compound; symmetry; system; theory; result; measured
NaLiNb2O6; R3; +4.5% shear strain between [0001] and [11-20]; PBE; "ΔE vs. the undeformed cell 1.531 meV/atom; σ_shear 0.885 GPa"; -
GeGa2Se2Te2; I-4m2; -; PBEsol; D(E) averaged from about 0.2 eV below to about 0.2 eV above EF 0.377 states/eV per atom; -
monoclinic In2Ge2O7; -; (010) plane strained biaxially by +3.6%; PET-MAD-S 1.6 (machine-learned potential); cell volume per atom 13.4 Å³/atom; unstrained In2Ge2O7 (C2/m): volume = 12.73 Å³/atom (300 K, diffraction)
In4P3As; R-3m; -; PBE; D(E) averaged from about 0.2 eV below to about 0.2 eV above EF 0.491 states/eV per atom; -